When SbSe₂ [C2/m] is calculated with rVV10, the mean atomic volume is 28.6 Å^3/atom.
We ran GGA-PBEsol on BeZnTeS [Cm] and found that its mean atomic volume is 20.6 Å^3/atom.
We ran r²SCAN on Cr2MnZnF8 [C2/m] (remark: not the ground state) and found that its mean atomic volume is 12.6 Å^3/atom.
When ordered Mg₀.₅Cd₀.₅S [Cm] is calculated with GGA-PBEsol, the mean atomic volume is 23.6 Å^3/atom.
We ran r²SCAN+rVV10 on ordered ZrIrSi₀.₅Ge₀.₅ [Pmn2₁] and found that its mean atomic volume is 16.3 Å^3/atom.
When epsilon-Cu₃Sn [Pmmn] is calculated with PET-OMAD-S (machine-learned potential), the mean atomic volume is 13.8 Å^3/atom. In the lab, it shows a volume of 14.05 Å³/atom (diffraction).
When CaMg₂Tl₄Al₂ [C2/m] is calculated with MACE-MPA-0 (machine-learned potential), the mean atomic volume is 25.7 Å^3/atom.
When MoRh₂ [Pnma] is calculated with r²SCAN, the mean atomic volume is 14.2 Å^3/atom.
We ran GGA-PBEsol on Ga₃As₂Sb [P31m] and found that its mean atomic volume is 24.5 Å^3/atom.
When WMoC [Pca2₁] is calculated with r²SCAN, the mean atomic volume is 12.5 Å^3/atom.
We ran r²SCAN+rVV10 on CrMo₂CN₂ [P6̄m2] and found that its mean atomic volume is 9.5 Å^3/atom.
When WO3 [P4/nmm] is calculated with WC, the mean atomic volume is 13.9 Å^3/atom. In experiments on it, the volume is 13.83 Å³/atom (diffraction).
When Zr₅NbB₃C₂ [C2/m] is calculated with HSE03, the mean atomic volume is 14.6 Å^3/atom.
When ordered BeSiAs₁.₅P₀.₅ [Pm] is calculated with r²SCAN, the mean atomic volume is 18.5 Å^3/atom.
When Zr₅TaRu₈Ga₂ [P2/m] is calculated with PET-MAD-S 1.6 (machine-learned potential), the mean atomic volume is 16.2 Å^3/atom.
When cubic CoO [Fm3̄m] is calculated with GGA-PBEsol, the mean atomic volume is 9.0 Å^3/atom. In the lab, CoO (Fm-3m) shows a volume of 9.68 Å³/atom (diffraction).